Simulation summary

According to DFT (PBE), CoPt (space group Pm-3m) (remark: without LO-TO splitting) has a highest phonon wavenumber at q = 0 (without LO–TO splitting) of 195 cm^-1. At the DFT (PBE) level, Al2PAs (space group P-4m2) (+1.5% shear strain between [001] and [110]) (remark: without LO-TO splitting) shows a highest phonon wavenumber at q = 0 (without LO–TO splitting) of 430 cm^-1. At the SevenNet-l3i5+D3(BJ) (machine-learned potential) level, WSSe (space group R3m) (+1.5% biaxial strain in the (0001) plane) (remark: without LO-TO splitting) shows a highest phonon wavenumber at q = 0 (without LO–TO splitting) of 397 cm^-1. In experiments on WSSe (Janus 2H-type monolayer, P3m1), the highest zone-centre phonon is 423 cm⁻¹ (monolayer, 10 K, Raman). According to PET-OMat-S (machine-learned potential), TmAs (space group Fm-3m) (on the lattice of TmSb) (remark: without LO-TO splitting) has a highest phonon wavenumber at q = 0 (without LO–TO splitting) of 84 cm^-1. According to MACE-MPA-0 (machine-learned potential), NbTaRuCo5 (space group Pmm2) (remark: without LO-TO splitting) has a highest phonon wavenumber at q = 0 (without LO–TO splitting) of 230 cm^-1. At the WC level, ZrSiO4 (space group Cmmm) (remark: without LO-TO splitting) shows a highest phonon wavenumber at q = 0 (without LO–TO splitting) of 837 cm^-1. Experimentally, ZrSiO4 (zircon, tetragonal, I41/amd) has a highest zone-centre phonon of 1008 cm⁻¹ (Raman spectroscopy). According to PET-OMat-S (machine-learned potential), InSb-I (+1% uniaxial strain along [001]) (remark: without LO-TO splitting) has a highest phonon wavenumber at q = 0 (without LO–TO splitting) of 160 cm^-1. In experiments on unstrained InSb (F-43m), the highest zone-centre phonon is 184.8 cm⁻¹. According to r2SCAN meta-GGA, SnGe (space group P63mc) (+1.6% uniaxial strain along [11-20], other dimensions held) (remark: without LO-TO splitting) has a highest phonon wavenumber at q = 0 (without LO–TO splitting) of 236 cm^-1. At the DFT (PBE) level, Pb3SnO (space group Pm-3m) (remark: without LO-TO splitting) shows a highest phonon wavenumber at q = 0 (without LO–TO splitting) of 64 cm^-1. At the DFT (PBE) level, Ag3NbS4 (space group P-43m) (remark: without LO-TO splitting) shows a highest phonon wavenumber at q = 0 (without LO–TO splitting) of 378 cm^-1. At the DFT (PBE) level, ZnAl2S2Se2 (space group Cmm2) (remark: without LO-TO splitting) shows a highest phonon wavenumber at q = 0 (without LO–TO splitting) of 432 cm^-1. According to DFT (PBEsol), AlBN2 (space group R3m) (remark: without LO-TO splitting) has a highest phonon wavenumber at q = 0 (without LO–TO splitting) of 1022 cm^-1.